First-principles data

Task: estimate the PBEsol result for CdZnIn4O8 in R3m (remark: doubtful).
Answer: hole eff. mass (directional harmonic avg.) 1.401 m₀

Q: What does optB88-vdW give for HgP2 in Pna21?
A: The hole eff. mass (directional harmonic avg.) is 0.465 m₀.

Q: What does N12 give for VGeSb in I4mm (on the lattice of VGeAs)?
A: The lowest zone-center optical phonon frequency (negative if imaginary) is 209.8 cm⁻¹.

Task: estimate the r2SCAN-L result for W3VCN in Imm2 ((010) in-plane biaxial strain of -1.5%).
Answer: N(E) within ~0.2 eV of EF 0.392 states/eV per atom

Q: What does PET-OMAD-S (machine-learned potential) give for CaCu2SiS4 in I-42m?
A: The lowest zone-center optical phonon frequency (negative if imaginary) is 64.95 cm⁻¹.

Task: estimate the HSE06 result for LiNbO3-type zinc metatitanate in R3c.
Answer: calculated Eg^dir 4.650 eV
Experimentally, ZnTiO3 (R-3) has a band gap of 3.06 eV.

Q: What does r2SCAN give for PbGe4Si in P3m1?
A: The density ρ is 5.801 g/cm3, the average nearest-neighbor distance is 2.477 Å, the cell length a is 4.122 Å, the c is 10.23 Å and the mean Pb-site bond distance (CN = 4) is 2.655 Å.

Q: What does PBEsol give for indium aluminum antimonide (InAl3Sb4) in I-42m ((100) in-plane biaxial strain of -1%) (remark: without LO-TO splitting)?
A: The ω_max(Γ) is 325 cm⁻¹.

Q: What does PET-OMAD-S (machine-learned potential) give for PbFCl-type lanthanum sulfofluoride?
A: The elastic constant C44 is 28.51 GPa, the Poisson's ratio (Voigt–Reuss–Hill average) is 0.314, the polycrystalline longitudinal sound velocity is 4.813 km s⁻¹, the isotropic aggregate VS is 2.507 km s⁻¹ and the θD^el is 313.4 K.

Task: estimate the B3LYP result for ZrP2O6F2 in P-3m1.
Answer: calculated electronic band gap 6.32 eV

Q: What does optB88-vdW give for the Mo-Cu-Al compound MoCuAl in Imma?
A: The N(E) within ~0.2 eV of EF is 0.470 states/eV per atom.

Q: What does BEEF-vdW give for tantalum vanadium carbide (TaV3C4) in Pm-3m?
A: The N(E) within ~0.4 eV of EF is 0.568 states/eV per atom, the G_VRH is 213.6 GPa, the E_VRH is 518.9 GPa, the maximum phonon frequency at Γ (simulation cell) is 731.6 cm⁻¹, the energy of mixing ΔE_mix (reference states: TaC and VC, both in space group Fm-3m) is 42.79 meV atom⁻¹ and the Poisson's ratio (Voigt–Reuss–Hill average) is 0.215.

Task: estimate the PET-OMat-S (machine-learned potential) result for the Ti-Ta-Mo compound TiTa4Mo in C2/m.
Answer: G_VRH 47.12 GPa, E_VRH 129.9 GPa, Poisson's ratio (Voigt–Reuss–Hill average) 0.378, polycrystalline longitudinal sound velocity 4.201 km s⁻¹, isotropic aggregate VS 1.859 km s⁻¹ and θD^el 240.1 K

Task: estimate the SevenNet-l3i5 (machine-learned potential) result for Sn2Ge2S3Se in Cm (remark: doubtful: it relaxed to a cell whose proportions differ from the given one's by over 8%).
Answer: average volume per atom 24.7 Å3/atom

Q: What does PBEsol give for scandium zinc oxide (Sc2ZnO4) in R3m (8 GPa)?
A: The average volume per atom is 11.6 Å3/atom.

Q: What does PBEsol give for RbNaTeCl6 in P312 (uniaxially strained by -3.6% along [1-100], zero transverse strain) (remark: without LO-TO splitting)?
A: The ω_max(Γ) is 279 cm⁻¹.

Task: estimate the r2SCAN+rVV10 result for Cu2InGaSe2Te2 in C2 ((001) in-plane biaxial strain of +1.5%).
Answer: average volume per atom 26.0 Å3/atom

Q: What does r2SCAN give for the Mg-Sc-Zn-Ga compound MgScZnGa in Pmmm?
A: The average volume per atom is 18.0 Å3/atom.

Q: What does rVV10 give for B2ClBr5 in Pm?
A: The G_VRH is 5.07 GPa, the E_VRH is 12.93 GPa and the Poisson's ratio (Voigt–Reuss–Hill average) is 0.276.

Task: estimate the PBEsol+DMFT result for VNO in I41md.
Answer: largest long-lived d-shell local moment in the paramagnetic state 0.040 μ_B and maximum short-time (τ = 0) d-shell moment 1.516 μ_B

Q: What does BEEF-vdW give for WSSe in R3m (+1.5% equibiaxial strain in (0001), other strain components zero)?
A: The calculated electronic band gap is 1.06 eV.
As measured, WSSe (R3m) has an optical gap of 1.84 eV (film, 1 layer, photoluminescence band centre).

Q: What does GFN1-xTB (tight binding) give for 3R-MoSSe (2 GPa) (remark: doubtful: it relaxed to a cell whose proportions differ from the given one's by over 8%; without LO-TO splitting)?
A: The ω_max(Γ) is 366 cm⁻¹.
Measurements on MoSSe (P3m1) find a highest zone-centre phonon of 442 cm⁻¹ (film, 1 layer, 10 K, Raman).

Task: estimate the AM05 result for scandium orthoniobate in P21/c.
Answer: calculated Eg^dir 1.974 eV
Experiment gives ScNbO4 (monoclinic wolframite-type, P2/c) a band gap of 4.8 eV (powder, UV-vis diffuse reflectance).

Q: What does r2SCAN give for cesium magnesium silver sulfide (CsMgAgS2) in Cmme ((010) in-plane biaxial strain of +1.5%) (remark: without LO-TO splitting)?
A: The ω_max(Γ) is 380 cm⁻¹.